DFT results

With HSE06 hybrid DFT, we obtain for Cu2HfTe3 in C2/m (uniaxially strained by -2.4% along [100]) a volume of 24.7 Å³ per atom. In the lab, unstrained Cu2HfTe3 (C2/m) shows a volume of 24.42 Å³/atom (diffraction).
With DFT (PBEsol), we obtain for Nb8Cr in I4/mmm a volume of 16.8 Å³ per atom.